Calculated properties

compound, symmetry, theory, remark, enthalpy of formation [eV/atom], measured
tetragonal NbRu2Co intermetallic, P4/mmm, MACE-MPA-0 (machine-learned potential), -, -0.1, -
trigonal Ge2SbScTe5, P3m1, SCAN, doubtful: it includes the strain energy of another functional's geometry, -0.4, -
B4AsSb3, P-4m2, revPBE, doubtful: it includes the strain energy of another functional's geometry, 0.3, -
CuSnO3, C2/m, PBEsol, -, -1.1, -
tetragonal barium lead tin oxide Ba4PbSn5O15, P4/mmm, LAK, doubtful: it includes the strain energy of another functional's geometry, -2.4, -
monoclinic Ge2Sb2S5, Cm, PBE, -, -0.2, -
tetragonal La2NiSiS6, P4/mmm, PBEsol, -, -1.2, -
orthorhombic titanium tantalum vanadium silicide Ti2TaVSi8, C222, PBE, -, -0.5, -
tetragonal GeBi2Te4, I-4m2, LAK, doubtful: it includes the strain energy of another functional's geometry, 0.1, "GeBi2Te4 (R-3m): formation enthalpy -149.8 kJ/mol, or -0.2218 eV/atom (powder, 298 K, EMF of concentration cells)"
orthorhombic Pd2GeSi, Pmm2, WC, doubtful: it includes the strain energy of another functional's geometry, -0.3, -
monoclinic Pb4SSe2Te, Pm, LDA, doubtful: it includes the strain energy of another functional's geometry, -0.4, -
monoclinic ScNbP2I2, P2/m, PBE+D3(BJ), -, -0.6, -
tetragonal rubidium indium gallium selenide Rb2InGaSe4, I-42m, PBEsol, -, -0.9, -
rhombohedral scandium indium gallium oxide Sc2In3Ga3O12, R3, PBEsol, -, -2.2, -
tetragonal cesium tantalum niobium oxide Cs2TaNbO6, P4/mmm, PBE, doubtful: it includes the strain energy of another functional's geometry, -2.3, -
monoclinic calcium lanthanum zirconium oxide CaLa2ZrO6, P21/c, SevenNet-0+D3(BJ) (machine-learned potential), -, -3.4, -